1. Ta₂NaRbO₆ (space group Fm3̄m): PBEsol arithmetic mean of the Voigt and Reuss shear moduli 125.4 GPa, aggregate Young's modulus Y (VRH) 312.4 GPa, elastic tensor component C11 451.6 GPa, elastic tensor component C12 80.44 GPa, elastic tensor component C44 96.06 GPa
2. InPdRuAl (space group F4̄3m): HSE06 atomic volume 15 Å^3/atom
3. YAg (space group Pm-3m): PBEsol Poisson's ratio from the Hill-averaged bulk and shear moduli 0.327, longitudinal sound speed in the polycrystalline material 4.026 km s⁻¹, aggregate shear-wave velocity V_S 2.042 km s⁻¹, Debye temperature from elastic constants 239.8 K
4. In₂RbClBr₂ (space group I4/mmm), cell parameters taken from KIn₂ClBr₂: GW (G0W0 from r2SCAN) calculated E_g 2.9 eV
5. MgSO₄ (space group F4̄3m): PBEsol enthalpy of formation -2.0 eV per atom; vs experiment: MgSO4 (Cmcm): formation enthalpy -1284.9 kJ/mol (298 K)
6. AlTa₂W (space group P4₂/mmc): r2SCAN+SOC atomic volume 17 Å^3/atom
7. PdRhTi₄ (space group P4/mmm), -3% biaxial strain parallel to (001): PBEsol electronic DOS in a window of about ±0.2 eV centered on the Fermi energy 0.657 states/eV per atom, strain energy per atom 14.10 meV/atom, mean in-plane normal stress in the tension-positive convention -4.191 GPa
8. MoW₂Ta₂N₅ (space group P3m1), +0.8% [0001] uniaxial strain: r2SCAN electronic DOS in a window of about ±0.2 eV centered on the Fermi energy 0.422 states/eV per atom, strain energy per atom 1.187 meV/atom, uniaxial stress σ (positive in tension) 4.402 GPa
9. SrAg2PbCl6 (space group R-3), -0.75% uniaxial strain along [1-100]: r2SCAN+rVV10 atomic volume 28 Å^3/atom
10. NbZrAs (space group I4/mmm), -1.6% biaxial strain parallel to (001): PBEsol (remark: without LO-TO splitting) highest Γ-point phonon frequency 294 cm⁻¹
11. Ag2CuIn (space group P4/mmm): r2SCAN lattice parameter along the a axis 4.015 Å, c 4.196 Å, ρ 9.673 g/cm3, average distance from each atom to its closest neighbor 2.839 Å
12. AlZr₄Sc (space group Cmmm): PBEsol atomic volume 21 Å^3/atom
13. Zn₅CaO₆ (space group P31m): PET-MAD-S 1.6+D3(BJ) (machine-learned potential) (remark: without LO-TO splitting) highest Γ-point phonon frequency 598 cm⁻¹
14. rock-salt NaBr (space group Fm-3m): r2SCAN lattice parameter along the a axis 5.948 Å, ρ 3.248 g/cm3, average distance from each atom to its closest neighbor 2.974 Å, d_min(Na–first shell) 2.974 Å, longest Na bond length in the first coordination shell 2.974 Å; vs experiment: a = 5.95 Å (rock salt, X-ray diffraction), density 3.2 g/cm³ (NaCl structure)
15. V10AgAu (space group C2/m): r2SCAN electronic DOS in a window of about ±0.4 eV centered on the Fermi energy 1.142 states/eV per atom, arithmetic mean of the Voigt and Reuss shear moduli 65.99 GPa, aggregate Young's modulus Y (VRH) 177.5 GPa, Poisson's ratio from the Hill-averaged bulk and shear moduli 0.345, longitudinal sound speed in the polycrystalline material 5.859 km s⁻¹, aggregate shear-wave velocity V_S 2.852 km s⁻¹
16. ZnSr₂PAs (space group Cmc2₁): HSE06 calculated E_g^dir 1.232 eV
17. GaPd₂La (space group R3̄m): HSE06 (remark: without LO-TO splitting) highest Γ-point phonon frequency 185 cm⁻¹
18. ZrSHCl (space group R3m), +1.2% [11̄00] uniaxial strain: PET-OMat-S+D3(BJ) (machine-learned potential) strain energy per atom 1.112 meV/atom, uniaxial stress σ (positive in tension) 1.817 GPa
19. MgNb2Ir3 (space group P4/mmm): LDA electronic DOS in a window of about ±0.2 eV centered on the Fermi energy 0.809 states/eV per atom
20. NbNaLi₂Se₄ (space group I4̄2m): PBEsol ρ 4.034 g/cm3, average distance from each atom to its closest neighbor 2.554 Å, lattice parameter along the a axis 6.656 Å, ⟨d⟩ from the Li site to its 14 NNs 3.374 Å
21. AlAs (space group P4₂/mnm), -2.4% [110] uniaxial strain: PET-OMat-S (machine-learned potential) Tr(κ_L)/3 at 300 K 23.35 W/(m·K), 300 K lattice thermal conductivity (LTC) transverse to the c axis 19.32 W/(m·K), c-axis component of the lattice thermal conductivity tensor at 300 K 31.41 W/(m·K), direction-averaged lattice contribution to the thermal conductivity at 300 K with every element isotopically pure 23.35 W/(m·K); vs experiment: unstrained AlAs (F-43m): thermal conductivity 91 W/(m K) (300 K, handbook value); unstrained AlAs (zincblende, F-43m): thermal conductivity 0.91 W/(cm K) (300 K), thermal conductivity 0.8 W/(cm K)
22. PbSi₃C₃Sn (space group Pm), +1% biaxial strain parallel to (001): LDA atomic volume 15 Å^3/atom
23. ZrS₂ (space group R3̄m), +1.5% biaxial strain parallel to (0001): vdW-DF2 strain energy per atom 4.856 meV/atom, mean in-plane normal stress in the tension-positive convention 2.017 GPa
24. LiO (space group Pnma): PBE0 calculated E_g 5.1 eV; vs experiment: LiO (P63/mmc): optical gap 3.0 eV (powder, 295 K, UV/Vis diffuse reflectance)
25. Mg2SiO4 (space group Fd-3m), +1% biaxial strain in the (110) plane: r2SCAN ρ 3.516 g/cm3, average distance from each atom to its closest neighbor 1.783 Å, d_min(Si–first shell) 1.668 Å, longest Si bond length in the first coordination shell 1.670 Å, out-of-plane strain normal to (110) -0.535 %; vs experiment: unstrained Mg2SiO4 (γ (ringwoodite), Fd-3m): density 3.563 g/cm³ (298 K)
26. Ag₂CuAu₃ (space group C2/m), +1.5% [010] uniaxial strain: HSE12s+SOC atomic volume 17 Å^3/atom
27. WNbSbP (space group Imm2): LDA (VWN) calculated E_g 0.0 eV
28. Ti₇Ge (space group Pm3̄): r2SCAN bulk modulus B 117 GPa
29. PbGeTe₄ (space group I422), -0.5% biaxial strain parallel to (001): r2SCAN (remark: without LO-TO splitting) highest Γ-point phonon frequency 177 cm⁻¹
30. SiGe₃ (space group R3m): PBEsol (remark: without LO-TO splitting) highest Γ-point phonon frequency 396 cm⁻¹
31. Rh₂Mo (space group Immm): MS-PBEl electronic DOS in a window of about ±0.2 eV centered on the Fermi energy 1.052 states/eV per atom, average Fermi velocity 3.883 10⁵ m/s
32. In₃IrLa₄ (space group Pmm2): r2SCAN calculated E_g 0.0 eV